First-principles data

HfGeS in P4/nmm by revTPSS -> volume 17.1 Å³/atom [experimental value: volume 17.25 Å³/atom (diffraction)]
Bi4NiMo in P21212 by r2SCAN+rVV10 -> volume 25.0 Å³/atom